Simulation summary

Formula; Symmetry; System; Method; Remark; Volume [Å³ per atom]; measured
Ti₂Cr₆C₄AsP₃; #8; -; r²SCAN; doubtful; 11.6; -
SrLaPt₂P₂; #164; +1% biaxial strain parallel to (0001); PET-OMat-S (machine-learned potential); -; 22.1; -
Zr₄TaN₄; #87; +2% biaxial strain parallel to (001); r²SCAN; -; 13.4; -
Ni₃PdPt₄Sn₄; #8; -; SevenNet-l3i5 (machine-learned potential); -; 16.8; -
LiLuS₂; #166; -1.5% biaxial strain parallel to (0001); PBEsol; -; 18.3; -
SnIn₂Se₄; #166; R-3m chemical order, 20% hetero-pairs; rev-vdW-DF2; -; 26.0; -
MgSc₂Fe; #123; -; r²SCAN; -; 19.3; -
TaMo₂W₃Al₂; #5; -; optB88-vdW; -; 15.9; -
SrTiV₂O₈; #164; initial space group P-3m1; HSE06; -; 14.6; -
Cu7Si2; P-3m1; -; MS2; -; 11.6; -
Zn₄SnSiO₈; #156; -; r²SCAN; -; 11.5; -
CH3Cl3Sn; Pnma; at 6 GPa; rVV10; -; 14.9; CH3Cl3Sn (Pnma) at ambient pressure: volume 20.38 Å³/atom (293 K, diffraction)